DFT results

Ge₃Hf₂SnO₉ in P3m1 | PBEsol | m_e*: 0.65 m₀
La2YAlO6 in R-3, on the lattice of La2ScAlO6 | HSE06 | calculated smallest valence-to-conduction band gap at the same k-point: 6.461 eV
BaPbHfZrO6 in Pmmm | r2SCAN (remark: doubtful) | hole conductivity effective mass (directional harmonic mean): 1.659 m₀
LiIn in R3̄m | r2SCAN | V/N: 21 Å3/atom; vs expt.: LiIn (Fd-3m): volume 19.53 Å³/atom (diffraction)
TiTaCoAl₃ in Amm2, under biaxial strain of +0.75% in the (010) plane | PET-OMat-S (machine-learned potential) | V/N: 15 Å3/atom
Al₃P₂As in Imm2 | PET-OMat-S+D3(BJ) (machine-learned potential) | energy relative to the Pmn21 ordering: -1.654 meV/atom
Ge₇S₃Se₄ in R3m, ordering with R3m symmetry, 29% of pairs unlike | PBEsol | cell parameter a: 3.852 angstrom | c-axis lattice parameter: 67.98 angstrom | density: 5.249 g cm⁻³ | average nearest-neighbor distance: 2.614 angstrom
3R-MoS₂ | LDA (remark: without LO-TO splitting) | highest optical phonon frequency at Γ: 471 1/cm; vs expt.: MoS2 (P63/mmc): highest zone-centre phonon 470 cm⁻¹ (300 K, infrared reflectivity)
SnPb2SeTe2 in P-3m1 | r2SCAN | m_e*: 0.14 m₀
PdIn in Pm3̄m | SevenNet-l3i5 (machine-learned potential) | incompressibility: 115 GPa
MgScAlO₄ in R3m, 2 GPa | rigid-ion Morse (force field) | minimum optical phonon frequency ω_min at the Γ point (imaginary modes negative): 149.2 1/cm
VSeTe, sheet, +3% uniaxial strain in its plane, at right angles to a shortest lattice vector | PBEsol | N(E) within ~0.2 eV of E_F: 0.395 states/eV per atom | spin polarization around the Fermi energy: -20.37 % | largest local spin magnetic moment μ_spin: 0.798 Bohr magnetons | strain energy: 6.276 meV/atom | uniaxial stress (tension positive): 2.011 N/m
RbHgH₃ in Pm3̄m | PBEsol | N(E) within ~0.2 eV of E_F: 0.125 states/eV per atom
ideal β-cristobalite GeO2 in Fd-3m, -2% biaxial strain in the (110) plane | HSE06@PBE | calculated smallest valence-to-conduction band gap at the same k-point: 4.525 eV; vs expt.: unstrained GeO2 (rutile, P42/mnm): band gap 4.68 eV (10 K, optical absorption)
Sn3SiC4 in P-43m | LDA | m_e*: 3.49 m₀
Hf₃ZrO₈ in I4̄2m, under biaxial strain of -1.2% in the (100) plane | PET-OMAD-S (machine-learned potential) | V/N: 11 Å3/atom